First-principles data

Crystal  Symmetry  Theory  Volume per atom [A^3/atom]  experimental value
Ni3Fe  I4/mmm  SevenNet-0 (machine-learned potential)  11  Ni3Fe (Pm-3m): volume = 11.14 Å³/atom (diffraction)